DFT results

- InScY2N4 in R-3m, No. 166: PBE softest optical mode frequency at q = 0 (negative if unstable) 87.36 cm⁻¹, average electronic part of the relative permittivity 9.632
- WS2 in P63/mmc, No. 194, +1.2% equibiaxial strain in (0001): MS2 theoretical smallest valence-to-conduction band gap at the same k-point 1.744 eV; vs observed: unstrained WS2 (P63/mmc): smallest direct gap 2.0 eV (300 K, A exciton transition energy, exciton binding not added)
- SrCd3F8 in Pm-3m, at 2 GPa: HSE06@PBE theoretical band-gap energy 5.63 eV
- SnNbTe4 in P-3m1, No. 164, lattice fixed to that of VSnTe4: PBE+D3(BJ) density of electronic states g(E) within roughly 0.4 eV on either side of the Fermi level 0.619 states/eV per atom
- HfSi3C2Ge2 in Cm, No. 8: LDA density of electronic states g(E) within roughly 0.2 eV on either side of the Fermi level 0.128 states/eV per atom
- ZnSnO3 in R3c: PBE cell length a 5.350 Å, lattice constant c 14.22 Å, volumetric mass density 6.558 g/cm³, mean nearest-neighbour (NN) spacing 2.034 Å, minimum first-shell coordination distance d_min of Zn 2.023 Å, longest Zn bond length in the first coordination shell 2.023 Å; vs observed: a = 5.262, c = 14.003 Å (powder)
- MoSnS2Se2, nanosheet: WC work function 5.55 eV
- Pt2RbKO3 in R-3m, No. 166: CHGNet 0.3.0 (machine-learned potential) second-order elastic constant C11 80.95 GPa, second-order elastic constant C12 42.28 GPa, second-order elastic constant C13 -2.61 GPa, second-order elastic constant C33 22.83 GPa, second-order elastic constant C44 -2.46 GPa
- wurtzite ZnO in P63mc: Tersoff (force field) second-order elastic constant C44 43.43 GPa; vs observed: C44 44.1 GPa (zincite, single crystal, 298 K)
- NbAlSr2O6 in P4/mmm, No. 123: MACE-MPA-0 (machine-learned potential) (remark: without LO-TO splitting) highest optical phonon frequency at Γ 755 cm⁻¹
- AlCu in P-6m2, -2% uniaxial strain along [1-100]: PBEsol density of electronic states g(E) within roughly 0.2 eV on either side of the Fermi level 0.238 states/eV per atom, mean magnitude of the group velocity on the Fermi surface 8.248 10⁵ m/s, ΔE vs. the undeformed cell 1.446 meV per atom, uniaxial stress (tension positive) -2.422 GPa
- VTaCu6Se8 in P-4m2, No. 115, +2% (001) biaxial strain, out-of-plane dimension fixed: PBEsol mean nearest-neighbour (NN) spacing 2.398 Å, minimum first-shell coordination distance d_min of Cu 2.398 Å, longest Cu bond length in the first coordination shell 2.455 Å
- Pb2HfTiO6 in R3m: GLLB-SC conduction-band effective mass 1.45 m_0
- WMoAl10 in P312, +4.5% shear strain between [11-20] and [1-100]: EAM (force field) ΔE vs. the undeformed cell 2.456 meV per atom, tangential stress 1.028 GPa
- Ni3Co3Ru2 in P-4m2, No. 115: r2SCAN magnetic moment 1.31 Bohr magnetons per atom
- B2 ScRu in Pm-3m: SevenNet-0 (machine-learned potential) mean atomic volume 16.6 A^3/atom; vs observed: volume 16.43 Å³/atom (diffraction)